crystal  space group  system  method  result  measured
gamma′-tetrairon mononitride  No. 221  -  BEEF-vdW  Fe spin magnetic moment m$_s$ 3.01 Bohr magnetons  ordered moment = 3 μB (for Fe, corner site)
Mn$_3$Sn intermetallic  No. 194  -  vdW-DF2  rigidity modulus μ of the isotropic aggregate 38.2 GPa; E (polycrystalline average) 99.3 GPa; ν (polycrystalline) 0.298; elastic tensor component C$_{11}$ 149 GPa; elastic tensor component C$_{12}$ 56.0 GPa; elastic tensor component C$_{13}$ 41.3 GPa  C13 = 18.1 GPa (hexagonal kagome, antiferromagnetic, single crystal, 300 K, resonant ultrasound spectroscopy)
TiRh intermetallic  No. 123  -  r2SCAN+D4  P-wave velocity 5.73 km/s; speed of sound (shear) 2.50 km/s; characteristic Debye temperature Θ 344 K  TiRh (phase not stated): Debye temperature = 383 K (calorimetric)
C15 GdIr$_2$  -  -  optB88-vdW  Gd spin magnetic moment m$_s$ 6.97 Bohr magnetons  -
O$_6$RbTe$_2$Y  No. 62  structure from r2SCAN relaxation  G₀W₀@r2SCAN  calculated VBM–CBM gap 5.37 eV  -
siderite (iron(II) carbonate)  -  -  B3LYP  mean atomic volume 10.1 A^3/atom  volume = 9.77 Å³/atom (diffraction)
erbium bismuth tungsten oxide (ErBiW$_2$O$_9$)  No. 62  -  revPBE  formation energy -2.19 eV/atom  -
potassium triniobate  No. 63  -  DFT-r2SCAN  calculated minimum vertical gap between the valence and conduction bands 3.24 eV  -
Ba$_2$Cl$_2$Cu$_3$O$_4$  No. 139  -  DFT-r2SCAN  speed of sound (shear) 2.39 km/s; characteristic Debye temperature Θ 274 K  -
α-scandium  -  -  PBE+D3  Sc spin magnetic moment m$_s$ 0.00 Bohr magnetons  -
LaPO4  P21/c  -  revPBE+D3  formation energy -3.00 eV/atom  formation enthalpy = -1994 kJ/mol, or -3.445 eV/atom (powder, 298 K, oxide melt solution calorimetry)
monoclinic WO2  P21/c  -  r2SCAN+D4  total magnetic moment per atom 0.00 μ_B/atom  -
anti-ReO3 tricopper nitride  -  -  PBE+D3  formation energy 0.40 eV/atom  formation enthalpy = 75 kJ/mol (298 K)
LiGaSe2  Pna21  -  HSEsol  calculated VBM–CBM gap 3.22 eV  band gap = 3.34 eV (single crystal, 298 K)
fluorite thorium(IV) oxide  -  -  r2SCAN0  calculated VBM–CBM gap 7.18 eV  band gap = 5.75 eV
FeB-type manganese monoboride  No. 62  -  r2SCAN+D4  Mn spin magnetic moment m$_s$ 2.13 Bohr magnetons  -
Cs2HgSn3Se8  P212121  -  optB86b-vdW  cell parameter a 7.972 Å; cell length b 12.567 Å; c-axis lattice parameter 18.571 Å  a = 7.92, b = 12.666, c = 18.538 Å (293 K, diffraction, on the paper's own axes)
YbVO4  I41/amd  -  revPBE+D3  cell parameter a 7.089 Å; c-axis lattice parameter 6.275 Å  a = 7.034, c = 6.243 Å (tetragonal)
Rb2ZrF6  P-3m1  -  DFT-r2SCAN  calculated VBM–CBM gap 7.61 eV  -
ZnB12O14(OH)10  P21/c  -  optB86b-vdW  cell parameter a 11.499 Å; cell length b 8.576 Å; c-axis lattice parameter 8.681 Å; ∠(a, c) 102.61 deg  -
CaMgSi  Pnma  -  DFT-r2SCAN  cell parameter a 7.469 Å; cell length b 4.422 Å; c-axis lattice parameter 8.250 Å  a = 7.475, b = 4.427, c = 8.315 Å (296 K, diffraction, on the paper's own axes)
copper iron diselenide  No. 111  structure from r2SCAN relaxation  HLE17  calculated VBM–CBM gap 0.72 eV  -
B3 aluminium arsenide  -  structure from r2SCAN relaxation  QSGW  calculated minimum vertical gap between the valence and conduction bands 3.48 eV  smallest direct gap = 3.02 eV (at room temperature)
pyrope (Al$_2$Mg$_3$O$_{12}$Si$_3$)  -  -  PBE+D3  formation energy -2.91 eV/atom  formation enthalpy = -6286.5 kJ/mol (pyrope, 298 K, assessed for consistency with phase equilibria)